tetragonal Tl₂NiSnTe₄ (space group I4̄2m) was studied in PET-OMat-S (machine-learned potential) (remark: doubtful: it relaxed to a cell whose proportions differ from the given one's by over 8%), where its volume equals 32.5 Å³ per atom.
Within PET-MAD-S 1.6 (machine-learned potential), TaNbP2 (space group Imm2) is found to have a volume of 15.9 Å³ per atom.
Within GGA-PBEsol, SiC3 (space group R3m) is found to have a volume of 8.0 Å³ per atom.
Within MEAM (force field), fcc copper is found to have a volume of 11.8 Å³ per atom. Experimentally, Cu (Fm-3m) has a volume of 11.49 Å³/atom (180 K, diffraction).
CdAl2Se4 (space group C2) was studied in r²SCAN, where its volume equals 26.0 Å³ per atom. Experimentally, CdAl2Se4 (I-4) has a volume of 25.20 Å³/atom (diffraction).
Within PET-OMAD-S (machine-learned potential), sulvanite Cu3VS4 (space group P-43m) is found to have a volume of 18.8 Å³ per atom. Measurements on it find a volume of 19.59 Å³/atom (diffraction).
Within DFT-LDA, TaVO5 (space group P21/m) is found to have a volume of 12.5 Å³ per atom. Experiment gives TaVO5 (Pnma) a volume of 16.19 Å³/atom (diffraction).
orthorhombic ZrSnGeSiO₈ (space group Imm2) was studied in MACE-MPA-0 (machine-learned potential), where its volume equals 10.9 Å³ per atom.
Within r²SCAN, monoclinic Cd₂P₃I (space group C2/c) is found to have a volume of 24.2 Å³ per atom. Experimentally, Cd2P3I (Cc) has a volume of 23.74 Å³/atom (diffraction).
Within GGA-PBE, tetragonal Zr₂CN (space group P4/mmm) is found to have a volume of 12.6 Å³ per atom.
Ta2NbWO8 (space group Pmmm) was studied in r²SCAN, where its volume equals 11.6 Å³ per atom.
Within rVV10, monoclinic ordered ThSe₀.₅S₂.₅ (space group Pm) is found to have a volume of 26.9 Å³ per atom.